Simulation summary

[GGA-PBEsol] Pa3Sb4 (space group I-43d, #220), uniaxial strain ∥ [110]: -0.5%: volume = 26 Å³/atom
[SevenNet-l3i5 (machine-learned potential)] hexagonal tungsten disilicide, under biaxial strain of +0.8% in the (0001) plane: volume = 14 Å³/atom; vs measured: unstrained WSi2 (I4/mmm): volume = 13.48 Å³/atom (diffraction)
[GFN1-xTB (tight binding)] NbW3S7Se (space group Pm), +2% uniaxial strain along [100]: volume = 17 Å³/atom
[GGA-PBE] MgHfFe2Pt2 (space group Imm2, #44), under biaxial strain of +2% in the (001) plane: volume = 16 Å³/atom
[GGA-PBEsol] Ti2Nb3CrN6 (space group P3m1): volume = 10 Å³/atom
[PET-MAD-S 1.6 (machine-learned potential)] NaLaZr2O6 (space group Imm2), +1% uniaxial strain along [010]: volume = 14 Å³/atom
[GGA-PBEsol] Rb2PbCdCl6 (space group P4/mmm, #123): volume = 32 Å³/atom
[GGA-PBEsol] Be4TeSe3 (space group P-43m, #215): volume = 18 Å³/atom
[r²SCAN] AuAgPb3 (space group C2): volume = 26 Å³/atom
[GGA-PBEsol] SrHfBi2Sb2 (space group Aem2, #39), under biaxial strain of +3% in the (100) plane: volume = 30 Å³/atom
[MACE-MPA-0 (machine-learned potential)] Mn3Pd2Ni2 (space group R3m) (remark: not the ground state): volume = 13 Å³/atom
[GGA-PBE] Li3Te4TaO12 (space group P1, #1), under biaxial strain of -0.75% in the (001) plane: volume = 15 Å³/atom